DFT results

Ho5Tl2Sb2 [Cmce]
functional: DFT (r2SCAN)
width of the hyperbolic range of photon energy: 0.00 eV
chroma C*: 3
lightness L*: 68
redness a*: 2
yellowness b*: -1
least plasma energy over polarisations: 1.40 eV

tetragonal Ta4N5 [I4/m, No. 87], (1 3 0)-oriented surface
functional: DFT-PBEsol
work function: 3.3 eV

Na2O2 [P-62m]
functional: r2SCAN0
magnetic moment: 0.0 μB per atom

monoclinic RuTi5 [C2/m, No. 12], (3 0 -1)-oriented surface
functional: DFT (r2SCAN)
surface energy: 2.2 J/m²

BGO (bismuth germanate), temperature: 300
functional: Boltzmann equation in the hybrid HSE06
mean lattice thermal conductivity at 300 K by the Boltzmann equation in HSE06: 2.16 W/(m K)
lattice thermal conductivity in its worst direction at 300 K by the Boltzmann equation in HSE06: 2.16 W/(m K)
ratio of the best direction's lattice thermal conductivity to the worst's at 300 K by the Boltzmann equation in HSE06: 1.00
mean width of the phonons, as a share of their frequency, at 300 K by the Boltzmann equation in HSE06: 2.46 %
share of the lattice thermal conductivity that is tunnelling between modes at 300 K by the Boltzmann equation in HSE06: 18.06 %
observed: thermal conductivity = 2.59 W/(m K) (eulytine, single crystal, 300 K)

MnNi6Zn [P4/mmm]
functional: DFT (r2SCAN)
magnetic moment: 0.8 μB per atom

monoclinic BaSr2OsO8 [P2/m, No. 10]
functional: hybrid DFT (HSE06)
calculated band gap: 1.2 eV

orthorhombic holmium aluminate
functional: hybrid DFT (HSE06)
volume: 10 Å³ per atom
observed: volume = 10.17 Å³/atom (diffraction)

monoclinic SrP2 [P21/c, No. 14]
functional: r2SCAN+rVV10
bulk modulus: 45 GPa

tetragonal In2AgAsTe2 [I-4m2, No. 119]
functional: hybrid DFT (HSE06)
magnetic moment: 0.0 μB per atom

La2S3 [Pnma]
functional: DFT (r2SCAN)
shear modulus: 35 GPa
Young's modulus: 90 GPa

rhombohedral TiCrN2 [R-3m, No. 166]
functional: r2SCAN+U
formation energy: -1.1 eV per atom

β-strontium orthosilicate
functional: hybrid DFT (HSE06)
static dielectric constant: 13

trigonal VMnLiF6 [P321, No. 150]
functional: r2SCAN+U, with HSE06's ε∞
static dielectric constant: 7

rhombohedral MoBi6O12 [R-3, No. 148]
functional: AMSET without the carriers' screening of phonons (r2SCAN's bands fitted to HSE06's, with spin-orbit coupling)
mobility of electrons at 900 K by AMSET: 1 cm²/(V s)
peak power factor with electrons at 900 K by AMSET: 3.3 μW/(cm K²)
Seebeck coefficient with 10¹⁹ electrons per cm³ at 900 K by AMSET: -501 μV/K
peak figure of merit with electrons at 900 K for an assumed lattice: 0.25
mobility of electrons at 900 K by AMSET along the second-best axis: 1 cm²/(V s)
rate at which polar phonons scatter electrons in the pure crystal at 900 K: 735.9 per ps

PtTe2 [P-3m1]
functional: r2SCAN+rVV10, from the Fermi surface
mean plasma frequency: 4.08 eV
observed: plasma energy = 3.43 eV (in the basal plane, at 10 K, from infrared reflectivity, on a single crystal)

NaCrF4 [P21/c]
functional: r2SCAN+U
shear modulus: 19 GPa
Young's modulus: 51 GPa

cubic FeAl2O4 (iron aluminate) [Fd-3m, No. 227]
functional: DFT (r2SCAN)
formation energy: -2.7 eV per atom
observed: formation enthalpy = -470 kcal/mol (298 K)

tetragonal Zn2GeSiAs4 [I-4, No. 82]
functional: DFT (r2SCAN)
formation energy: -0.3 eV per atom

Ag2BeGeS4 [I-4]
functional: DFT (r2SCAN)
formation energy: -0.5 eV per atom

tetragonal RuTa2 [I4/mmm, No. 139], (1 1 6)-oriented surface
functional: DFT (r2SCAN)
work function: 4.0 eV

tetragonal TiHfBa2O6 [P4mm, No. 99]
functional: DFT (r2SCAN)
shear modulus: 101 GPa
Young's modulus: 249 GPa

cubic Zn4OSe3 [P-43m, No. 215]
functional: hybrid DFT (HSE06)
lattice thermal conductivity along a at 300 K by the Boltzmann equation in HSE06: 8.09 W/(m K)
lattice thermal conductivity along b at 300 K by the Boltzmann equation in HSE06: 8.09 W/(m K)
lattice thermal conductivity along c at 300 K by the Boltzmann equation in HSE06: 8.09 W/(m K)
free path beyond which half of the heat is carried at 300 K by the Boltzmann equation in HSE06: 70.2 nm
mean lattice thermal conductivity with one isotope of each element at 300 K by the Boltzmann equation in HSE06: 8.40 W/(m K)
share of the heat-carrying phonons' scattering that is by four-phonon collisions at 300 K by the Boltzmann equation in HSE06: 16.3 %

orthorhombic Sc4SbS2 [Cmcm, No. 63]
functional: r2SCAN+rVV10
shear modulus: 49 GPa
Young's modulus: 125 GPa

inverse spinel nickel ferrite [Imma, No. 74], temperature: 300
functional: hybrid DFT (HSE06)
share of the heat-carrying phonons' scattering that is by four-phonon collisions at 300 K by the Boltzmann equation in HSE06: 4.2 %
free path beyond which half of the heat is carried at 300 K by the Boltzmann equation in HSE06: 195.0 nm

SrLaO2Br [Cmcm]
functional: derived from AMSET without the carriers' screening of phonons (r2SCAN's bands fitted to HSE06's, with spin-orbit coupling), and from the phonons' Boltzmann equation (r2SCAN)
peak figure of merit with electrons at 900 K for the lattice scaled from 300 K: 0.26

Li4CuNi3(PO4)4 [Pm]
functional: r2SCAN+U, with HSE06's ε∞
highest vibration at Γ, with the longitudinal shift: 1168 cm⁻¹
static birefringence: 0.173

triclinic SmSbO4 (samarium orthoantimonate) [P-1, No. 2]
functional: r2SCANh
remark: without LO-TO splitting
highest zone-center phonon: 791 cm⁻¹

orthorhombic MoMg3N4 [Pmn21, No. 31], temperature: 300, grain: 20, mass of: Mo, mass: 24.3
functional: Boltzmann equation in the hybrid HSE06, with Mo's mass set to 24.3
mean lattice thermal conductivity in grains of 20 nm at 300 K by the Boltzmann equation in HSE06, with one element's mass changed: 9.04 W/(m K)

BiSc(BO3)2 [R-3]
functional: r2SCAN+rVV10
density: 5.46 g/cm³
energy above competing phases: 3 meV/atom
cohesive energy: 6.33 eV/atom

CaSb3O7 [Pnma]
functional: DFT (r2SCAN)
magnetic moment: 0.0 μB per atom

Er2Ir3Si [R-3m]
functional: Meep, on r2SCAN
contrast of the mask's dense lines: 97.2 %
mask's difference in best focus between two pitches: 5.6 nm